Calculated properties

## rhombohedral Ni<sub>4</sub>P<sub>7</sub>Si(10-11) (No. 146), another cut, no spin
r2SCAN results
surface energy: 1.12 J/m2

## FeSi-type GaPt(201)
r2SCAN results
work function: 4.80 eV

## rhombohedral BiFeNaO<sub>6</sub>Ta (No. 146)
r2SCAN+U results
bulk modulus: 133 GPa

## monoclinic Al<sub>3</sub>B<sub>3</sub>H<sub>3</sub>O<sub>12</sub>Y (No. 9)
r2SCAN+rVV10 results
net moment: 0.00 μB/atom

## tetragonal O<sub>12</sub>Sn<sub>5</sub>Ti (No. 113)
G0W0 with spin-orbit coupling results
theoretical band gap: 2.87 eV

## CaP4 (P21/c)
r2SCAN results
shear modulus: 26 GPa
Young's modulus: 67 GPa

## rhombohedral magnesium tellurite (No. 148)
HSE06+D3 results
volume: 14.2 Å³/atom

## NbOI3 (Cm)
r2SCAN+rVV10 results
net moment: 0.00 μB/atom

## ZnIn (P63/mmc)
r2SCAN+rVV10 results
bulk modulus: 60 GPa

## rutile magnesium difluoride
r2SCAN+rVV10 results
net moment: 0.00 μB/atom

## rhombohedral Hf<sub>7</sub>N<sub>16</sub>Y<sub>8</sub>Zn (No. 166)
r2SCAN results
contrast of the reflectance between polarisations at 633 nm: 8 points
redness a* less yellowness b*: 33

## 4H-zinc monosulfide (No. 186)
r2SCAN results
density: 4.13 g/cm³
energy above competing phases: -598 meV/atom
cohesive energy: 3.19 eV/atom
experiment: ZnS (sphalerite, F-43m): cohesive energy 3.17 eV per atom; ZnS (α (hexagonal), P63mc): density 4.09 g/cm³ (theoretical density)

## orthorhombic Al<sub>2</sub>BGaO<sub>6</sub> (No. 62)
r2SCAN with the gap of HSE06, with independent particles results
highest principal long-wave refractive index: 1.75
energy of the single oscillator that stands for its dispersion: 14.0 eV

## Fe4Co3Sn (R-3m)
r2SCAN results
largest atomic moment: 3.06 μB
magnetisation: 1.99 T
size of the spin polarisation at Fermi level: 65 %
lead of parallel spins over the best other order: 33 meV per magnetic atom

## orthorhombic InN<sub>2</sub>Y (No. 33)
r2SCAN results
volume: 16.7 Å³/atom

## hexagonal BaPt<sub>5</sub> (No. 191)
r2SCAN, intrinsic part, bands filled at 300 K results
spin Hall conductivity in r2SCAN: 358 ħ/e S/cm
spin Hall conductivity in r2SCAN with the spin along its own flow: 191 ħ/e S/cm

## hexagonal C<sub>3</sub>Mo<sub>2</sub>Ti (No. 194)
phonons alone in PBEsol, at 300 K results
mean free path of electrons at 300 K: 10.9 nm

## Na12MgZn12In4Ge16 (I-43m), (100) surface
r2SCAN results
remark: perhaps lowered by a distortion
surface energy: 0.31 J/m2

## monoclinic SnTe<sub>3</sub>Zr (No. 12)
HSE06 results
volume: 34.1 Å³/atom

## orthorhombic CNOTl (No. 46)
r2SCAN results
volume: 17.7 Å³/atom

## Li4ZnGa2 (Cmcm)
r2SCAN results
density: 3.75 g/cm³
energy above competing phases: 14 meV/atom
cohesive energy: 2.24 eV/atom
states at Fermi level: 0.25 per eV per atom

## orthorhombic LaPtRh<sub>3</sub>SbTe<sub>3</sub>Y<sub>3</sub>(120) (No. 38)
r2SCAN results
surface energy: 0.98 J/m2

## orthorhombic barium monoferrite (No. 36)
r2SCAN+U results
net moment: 0.00 μB/atom

## Ag3HgPO4 (P1)
HSEsol results
theoretical band gap: 2.38 eV

## rhombohedral InPSSi (No. 160)
HSE06 with spin-orbit coupling where it matters, at 300 K results
density-of-states mass of the electrons in HSE06: 1.40 mₑ

## tetragonal HgTe<sub>2</sub> (No. 115)
r2SCAN+rVV10 results
net moment: 0.00 μB/atom

## LiGaO2 (I-42d)
r2SCAN results
mean electron mass: 0.42 m_e

## rhombohedral Fe<sub>6</sub>Ge<sub>4</sub>Tb(02-21) (No. 166)
r2SCAN results
work function: 4.12 eV

## trigonal KN<sub>12</sub>Zr<sub>11</sub> (No. 164)
r2SCAN results
net moment: 0.00 μB/atom

## tetragonal Be<sub>2</sub>NiO<sub>3</sub> (No. 115)
r2SCAN results
volume: 7.8 Å³/atom

## cubic CGa<sub>2</sub>Nb<sub>4</sub> (No. 227)
r2SCAN results
energy of formation: -0.49 eV/atom

## hafnon (hafnium(IV) silicate), temperature: 300
Boltzmann equation in r2SCAN results
mean lattice thermal conductivity in r2SCAN at 300 K: 20.3 W/(m K)
lattice thermal conductivity in its worst direction at 300 K by the Boltzmann equation in r2SCAN: 19.31 W/(m K)
ratio of the best direction's lattice thermal conductivity to the worst's at 300 K by the Boltzmann equation in r2SCAN: 1.15
mean width of the phonons, as a share of their frequency, at 300 K by the Boltzmann equation in r2SCAN: 1.00 %
share of the lattice thermal conductivity that is tunnelling between modes at 300 K by the Boltzmann equation in r2SCAN: 1.60 %
experiment: thermal conductivity 11 W/(m K) (polycrystal, 295 K)